Simulation summary

Calculations on orthorhombic In₄SiS₃ in Pmmm, orthorhombic with HISS+SOC yield an average DOS within approximately ±0.4 eV of the Fermi level of 0.234 states/eV per atom.
With BEEF-vdW, we obtain for orthorhombic LaPd in Pnma, orthorhombic a theoretical band gap of 0.00 eV.
Calculations on tetragonal Ba₂OTe in P4/nmm, tetragonal (-3% biaxial strain in the (001) plane, other dimensions held) with rSCAN yield a theoretical direct gap E_g,dir of 2.090 eV. In the lab, unstrained Ba2OTe (P4/nmm) shows a band gap of 2.93 eV (single crystal, optical absorption edge).
With PBE+U, we obtain for orthorhombic La₃Co₂O₇ in Cmcm, orthorhombic an E_form of -2.90 eV/atom.
With PBEsol, we obtain for SnCd3Se4 in Cmmm a mean atomic volume of 23.2 Å3/atom.
With PBEsol, we obtain for monoclinic SnSeO₅ in C2/c, monoclinic (at 1.5 GPa) an energy at which optical absorption first reaches 10 per micrometre of 3.379 eV, a reflectivity at 589 nm of 13.50 %, a real refractive index (589 nm) of 2.162, an imaginary refractive index (589 nm) of 0.004, a real refractive index (193 nm) of 1.934 and an imaginary refractive index (193 nm) of 0.627.
Calculations on orthorhombic Be₂CuScTe₄ in Aem2, orthorhombic with PBEsol yield an E_form of -0.42 eV/atom.
Calculations on cubic Ti₇FeN₂ in Fm3̄m, cubic with rMS-RPBEl (remark: not the ground state) yield a magnetization M of 0.17 μB/atom.
With r2SCAN0, we obtain for YGaN2 in R-3m a mean atomic volume of 11.8 Å3/atom.
Calculations on orthorhombic HMnOBr in Pmc2₁, orthorhombic (on the lattice of HMnOCl) with r²SCAN yield an average distance from each atom to its closest neighbor of 1.662 angstrom and an average distance from the Br site to its 6 nearest neighbors of 2.649 angstrom.
With HSE06, we obtain for monoclinic BaSnCuSe₃ in P2₁/m, monoclinic (+1% biaxial strain in the (010) plane) an average DOS within approximately ±0.4 eV of the Fermi level of 0.365 states/eV per atom.
With r²SCAN, we obtain for molybdic anhydride-II in P2₁/m, monoclinic (remark: doubtful) a conduction-band effective mass of 1.08 m0.
With PBEsol, we obtain for tetragonal V₃Mo₄ in I4/mmm, tetragonal (+1.5% biaxial strain in the (110) plane) a mean atomic volume of 14.4 Å3/atom.
With PBEsol, we obtain for Sc2CdS4 in Fd-3m a harmonic average of the effective mass of holes over crystal directions of 0.411 m0.
With r²SCAN, we obtain for Al2Ga3N3As2 in C2 (-1.5% biaxial strain in the (001) plane) a conduction-band effective mass of 0.34 m0.
With MACE-MPA-0 (machine-learned potential), we obtain for hexagonal Zr₃PtPdNiCd₃ in P6̄2m, hexagonal a bulk modulus B of 116 GPa.
With SevenNet-0 (machine-learned potential), we obtain for cubic Be₃HgSe₄ in P4̄3m, cubic a v_L (polycrystal) of 4.276 km s⁻¹, an aggregate shear-wave velocity V_S of 2.125 km s⁻¹ and a Debye temperature (elastic) of 259.3 K.
With LDA, we obtain for trigonal Ti₃W₃Al₂C₄ in P3m1, trigonal (-0.8% uniaxial strain along [0001]) an average DOS within approximately ±0.4 eV of the Fermi level of 0.367 states/eV per atom, an E_strain of 0.771 meV per atom and a σ_uniaxial (tensile > 0) of -2.608 GPa.
With N12, we obtain for trigonal Pt₅S₃Se₆Te in P3m1, trigonal an average DOS within approximately ±0.4 eV of the Fermi level of 0.295 states/eV per atom.
With HSE06+D3, we obtain for C4H12Br4FeP in F-43m a mean atomic volume of 15.7 Å3/atom.
With HSE06, we obtain for monoclinic PbSn₄O₉ in C2, monoclinic a theoretical direct gap E_g,dir of 4.037 eV.
Calculations on monoclinic CoPt₅ in C2/m, monoclinic with EAM (force field) yield a lowest q = 0 optical phonon frequency ν_opt (minus sign if imaginary) of 74.31 1/cm.
With r²SCAN, we obtain for orthorhombic Ta₃V₃N₁₀ in Amm2, orthorhombic (-0.5% biaxial strain in the (001) plane) a unit-cell edge length a of 9.914 angstrom, a b-axis length of 3.816 angstrom, a lattice parameter c of 9.906 angstrom, a crystal density of 7.406 g/cm³, an average distance from each atom to its closest neighbor of 1.905 angstrom and a shortest bond length from Ta to its first coordination sphere of 1.985 angstrom.
Calculations on trigonal CoPtPd₂Si₅ in P3m1, trigonal (-1.5% uniaxial strain along [0001]) with r2SCAN+SOC yield a theoretical band gap of 0.00 eV.
With PBEsol, we obtain for tetragonal lithium orthoantimonate in I4/mmm, tetragonal a bulk modulus B of 93 GPa.
With HSE06, we obtain for orthorhombic NbCo₆Si₅ in Cmmm, orthorhombic (at 6 GPa) a theoretical band gap of 0.00 eV.
With EAM (force field), we obtain for tetragonal Fe₂Ni₉Cu in P4/mmm, tetragonal a C44 of 117.4 GPa, a Voigt-Reuss-Hill Poisson ratio ν_VRH of 0.302, a v_L (polycrystal) of 5.448 km s⁻¹, an aggregate shear-wave velocity V_S of 2.900 km s⁻¹ and a Debye temperature (elastic) of 432.4 K.
With PBEsol, we obtain for cubic Mg₆BiSbN in F4̄3m, cubic (+1% biaxial strain in the (001) plane) an average DOS within approximately ±0.2 eV of the Fermi level of 0.395 states/eV per atom, an E_strain of 0.417 meV per atom and an average in-plane normal stress (+ tensile, − compressive) of 0.315 GPa.
With HSE06, we obtain for tetragonal CuCd₂InSe₄ in I4̄2m, tetragonal a theoretical band gap of 1.07 eV. In the lab, CuCd2InSe4 (alloy, F-43m) shows a band gap of 1.05 eV.
With HISS, we obtain for tetragonal Ta₂Ag₉Ni in P4/mmm, tetragonal a theoretical band gap of 0.00 eV.
Calculations on stillwellite-type SrBPO5 in P3221 with mBEEF yield a mean atomic volume of 11.8 Å3/atom. In experiments on SrBPO5 (P3221), the volume is 11.75 Å³/atom (diffraction).
Calculations on cubic NaAu₃MnTe₄ in P4̄3m, cubic with PBEsol yield a spin polarisation in the vicinity of the Fermi level of 61.74 % and a largest atomic spin magnetic moment of 3.377 μ_B.